Simulation summary

Formula	Space group	System	measured	Functional	Remark	Result
Pb$_{3}$S$_{2}$Se	P2/m, monoclinic	-	-	PET-OMat-S (machine-learned potential)	-	incompressibility 50 GPa
CuLi$_{2}$MoNaSe$_{4}$	P$\bar{4}$2m, tetragonal	-	-	PET-OMat-S (machine-learned potential)	not the ground state; without LO-TO splitting	highest Γ-point phonon frequency 344 cm⁻¹
InN$_{5}$Sc$_{4}$	Immm, orthorhombic	biaxially strained by +1.5% in the (001) plane	-	GGA-PBEsol	-	E(ε) − E(0) 6.877 meV atom⁻¹; mean biaxial stress (tension positive) 6.503 GPa
GaAlAsSb	Cm	-	-	GGA-PBE	-	hole conductivity effective mass (directional harmonic mean) 0.105 m_0
HfMnNi$_{2}$O$_{6}$	R3, rhombohedral	-	-	RPBE	not the ground state; doubtful	E$_{form}$ -1.70 eV atom⁻¹
MoSi$_{4}$Zr	P2, monoclinic	ε_[001] = +0.8%, uniaxial	-	GGA-PBEsol	-	electronic density of states near the Fermi level (within about 0.4 eV) 0.316 states/eV per atom
FeGe$_{2}$	Fmmm, orthorhombic	biaxially strained by +2% in the (001) plane	unstrained FeGe2 (tetragonal Al2Cu type, I4/mcm): ordered moment 1.2 μB (for Fe)	GGA-PBE	-	electronic density of states near the Fermi level (within about 0.4 eV) 0.432 states/eV per atom; largest on-site spin moment 1.410 μ_B
NiFe2	Fm-3m	-	-	SevenNet-0 (machine-learned potential)	-	Hill shear modulus 21.24 GPa; Hill Young's modulus E$_{H}$ 60.25 GPa; C11 137.8 GPa; C12 115.7 GPa; C44 32.85 GPa; isotropic Poisson ratio (VRH) 0.418
Fe$_{2}$MnSi	R$\bar{3}$m, rhombohedral	biaxially strained by -1% in the (11$\bar{2}$0) plane	-	GGA-PBE	doubtful	unit cell dimension c 9.600 Å; calculated density 7.505 g/cm3; mean nearest-neighbour distance 2.380 Å; shortest Fe–neighbor distance in the first coordination shell 2.378 Å; maximum first-shell bond length around iron 2.818 Å; strain perpendicular to the (11$\bar{2}$0) plane 0.651 %
monoclinic O$_{6}$Sr$_{2}$WZn	-	ε_[010] = -1.5%, uniaxial	unstrained O6Sr2WZn (P21/c): volume 12.52 Å³/atom (diffraction)	GGA-PBEsol	-	average volume per atom 12.4 Å³/atom
S$_{3}$SeVW	P3m1, trigonal	-	-	optB88-vdW	-	net magnetization 0.10 μ_B/atom
Bi$_{3}$Ga$_{2}$In$_{2}$Sb	Pm, monoclinic	biaxially strained by -3.6% in the (001) plane	-	SCAN	doubtful	electronic density of states near the Fermi level (within about 0.2 eV) 0.340 states/eV per atom